Computed values

A neutral Br vacancy in Cs2Rb2OBr2 (I4/mmm) (35-atom cell) was studied in r2SCAN50 (remark: doubtful), where its calculated largest energy gap near the Fermi level equals 2.146 eV.

Within r2SCAN+D3(BJ), a neutral O interstitial in InSbCl6 (P312) (24-atom cell) is found to have a calculated largest energy gap near the Fermi level of 2.809 eV and a calculated HOMO-LUMO energy gap ΔE_HL of 2.809 eV.

A neutral H interstitial in Cs2ThBr5I (I4mm) (36-atom cell) was studied in DD-RSH-CAM, where its calculated largest energy gap near the Fermi level equals 5.898 eV, its calculated HOMO-LUMO energy gap ΔE_HL equals 5.898 eV, its total spin magnetic moment of the cell equals 1 μB and its max. atomic spin moment m_s equals 0.869 μB.

Within WC, Cd_Zn in B3 zinc oxide (1 in 16) is found to have a calculated largest energy gap near the Fermi level of 0.695 eV and a calculated HOMO-LUMO energy gap ΔE_HL of 0.695 eV. When undoped ZnO (zinc blende, F-43m) is measured, the band gap is 3.27 eV.

Within r2SCAN, tetragonal BaCuPS4 (I-4, #82) is found to have a calculated largest energy gap near the Fermi level of 2.363 eV and a calculated HOMO-LUMO energy gap ΔE_HL of 2.363 eV.

Within HSE06, Ca2ZnO3 (Cmc21) is found to have a calculated largest energy gap near the Fermi level of 4.089 eV and a calculated HOMO-LUMO energy gap ΔE_HL of 4.089 eV.

Within r2SCAN, Ag_Cd in monoclinic Cu2CdGeS2Te2 (C2, #5) (1 in 4) is found to have a calculated largest energy gap near the Fermi level of 0.472 eV and a calculated HOMO-LUMO energy gap ΔE_HL of 0.000 eV.

Within MS2, Nb_Zr in half-Heusler ZrPdGe (1 in 8) is found to have a calculated largest energy gap near the Fermi level of 0.725 eV and a calculated HOMO-LUMO energy gap ΔE_HL of 0.000 eV.

cubic Fr2LiInCl6 (Fm-3m, #225) was studied in HSE06, where its calculated largest energy gap near the Fermi level equals 4.250 eV and its calculated HOMO-LUMO energy gap ΔE_HL equals 4.250 eV.

Within HSE06, Pd_Cd in orthorhombic Ag2CdSiS4 (Pmn2_1, #31) (1 in 4) is found to have a calculated largest energy gap near the Fermi level of 1.181 eV and a calculated HOMO-LUMO energy gap ΔE_HL of 0.879 eV. Measurements on undoped Ag2CdSiS4 (Pmn21) find a band gap of 2.56 eV (powder, diffuse reflectance).

Within HSE06, I substituting for Se (site 4 of 6) in Cd5HgSe6 (Cm) (1 in 18) is found to have a calculated largest energy gap near the Fermi level of 1.088 eV and a calculated HOMO-LUMO energy gap ΔE_HL of 0.000 eV.

Al8PAs7 (R3) was studied in LDA, where its calculated largest energy gap near the Fermi level equals 0.369 eV and its calculated HOMO-LUMO energy gap ΔE_HL equals 0.369 eV.

Cu_Cd in orthorhombic CdSnGe2O7 (Imma, #74) (1 in 4) was studied in PBEsol (remark: doubtful: the cell's symmetry or starting geometry may have kept it from a lower structure), where its calculated largest energy gap near the Fermi level equals 0.250 eV and its calculated HOMO-LUMO energy gap ΔE_HL equals 0.250 eV.

Sb_Mg in B4 magnesium selenide (1 in 24) was studied in r2SCAN0, where its calculated largest energy gap near the Fermi level equals 2.440 eV, its calculated HOMO-LUMO energy gap ΔE_HL equals 2.440 eV, its total spin magnetic moment of the cell equals 1 μB and its max. atomic spin moment m_s equals 0.420 μB. Measurements on undoped MgSe (zincblende, F-43m) find a band gap of 4.0 eV.

Al2TiO5 (Cmc21) was studied in PBE0, where its calculated largest energy gap near the Fermi level equals 5.804 eV and its calculated HOMO-LUMO energy gap ΔE_HL equals 5.804 eV.

F_S in a sheet of ordered InTe0.5S0.5 (1 in 9) was studied in HSE06, where its calculated largest energy gap near the Fermi level equals 1.001 eV, its total spin magnetic moment of the cell equals 1 μB and its max. atomic spin moment m_s equals 0.038 μB.

Within HSE06, neutral V_Y in rhombohedral Y2CS (R-3m, #166) (28-atom cell) is found to have a calculated largest energy gap near the Fermi level of 0.781 eV and a calculated HOMO-LUMO energy gap ΔE_HL of 0.000 eV.

monoclinic CaGe2O5 was studied in AK13, where its calculated largest energy gap near the Fermi level equals 3.852 eV and its calculated HOMO-LUMO energy gap ΔE_HL equals 3.852 eV.

Within r2SCANh, triclinic silver dimolybdate (remark: doubtful: this method may have relaxed the cell to another structure than the given one) is found to have a calculated largest energy gap near the Fermi level of 2.739 eV and a calculated HOMO-LUMO energy gap ΔE_HL of 2.739 eV. In experiments on it, the band gap is 2.63 eV (diffuse reflectance).

Within DD-RSH-CAM, neutral V_Sb (site 2 of 2) in monoclinic Cs4Sb2O5 (Cm, #8) (44-atom cell) (remark: doubtful) is found to have a calculated largest energy gap near the Fermi level of 2.512 eV.

trigonal BiB2O4F (P3_2, #145) was studied in PBE0, where its calculated largest energy gap near the Fermi level equals 6.771 eV and its calculated HOMO-LUMO energy gap ΔE_HL equals 6.771 eV. In experiments on BiB2O4F (P32), the band gap is 4.43 eV (powder, 295 K, UV-Vis diffuse reflectance).

Within HSE06, Se_Br in tetragonal Sr4BiTe2Br (I4/mmm, #139) (1 in 4) (remark: doubtful: the cells may be in different spin or electronic states, so their differences needn't come from the stated change) is found to have a calculated largest energy gap near the Fermi level of 1.578 eV.

Se_Br (site 2 of 3) in orthorhombic CsRbLi2Br4 (Amm2, #38) (1 in 16) was studied in HSE06, where its calculated largest energy gap near the Fermi level equals 2.853 eV, its calculated HOMO-LUMO energy gap ΔE_HL equals 1.778 eV, its total spin magnetic moment of the cell equals 1 μB and its max. atomic spin moment m_s equals 0.631 μB.

Te_Se in orthorhombic Cd3S2Se (Fdd2, #43) (1 in 4) was studied in TASK, where its calculated largest energy gap near the Fermi level equals 2.210 eV and its calculated HOMO-LUMO energy gap ΔE_HL equals 2.210 eV.

Sb_C in monoclinic AcCN2F (P2_1/m, #11) (1 in 6) was studied in SCAN+rVV10 (remark: doubtful), where its calculated largest energy gap near the Fermi level equals 1.283 eV.

Within PBE0, neutral O_i in triclinic KIBr6 (P-1, #2) (24-atom cell) is found to have a calculated largest energy gap near the Fermi level of 3.496 eV and a calculated HOMO-LUMO energy gap ΔE_HL of 3.496 eV.

Within r2SCAN, Sr_K (site 2 of 2) in orthorhombic K2Li4AsSb (Pmm2, #25) (1 in 8) is found to have a calculated largest energy gap near the Fermi level of 0.686 eV and a calculated HOMO-LUMO energy gap ΔE_HL of 0.000 eV.

Within r2SCAN, Ta2Co2AlSb (I-42d) is found to have a calculated largest energy gap near the Fermi level of 1.114 eV and a calculated HOMO-LUMO energy gap ΔE_HL of 1.114 eV.

Hg substituting for Zn in Y2ZnO4 (C2/m) (1 in 4) was studied in DD-RSH-CAM, where its calculated largest energy gap near the Fermi level equals 5.777 eV and its calculated HOMO-LUMO energy gap ΔE_HL equals 5.777 eV.

Ruddlesden–Popper Li2SrTa2O7 (I4/mmm, #139) was studied in LAK, where its calculated largest energy gap near the Fermi level equals 2.940 eV and its calculated HOMO-LUMO energy gap ΔE_HL equals 2.940 eV. When it is measured, the band gap is 3.9 eV (powder, diffuse reflectance).

Within HSE06+D3(BJ), a neutral Hf vacancy (site 1 of 2) in Hf2ZrTiS8 (P3m1) (36-atom cell) is found to have a calculated largest energy gap near the Fermi level of 1.222 eV and a calculated HOMO-LUMO energy gap ΔE_HL of 1.222 eV.

Within r2SCAN+D3(BJ), neutral V_Hf (site 3 of 4) in trigonal Hf4SnS7Se3 (P3m1, #156) (45-atom cell) is found to have a calculated largest energy gap near the Fermi level of 0.786 eV and a calculated HOMO-LUMO energy gap ΔE_HL of 0.786 eV.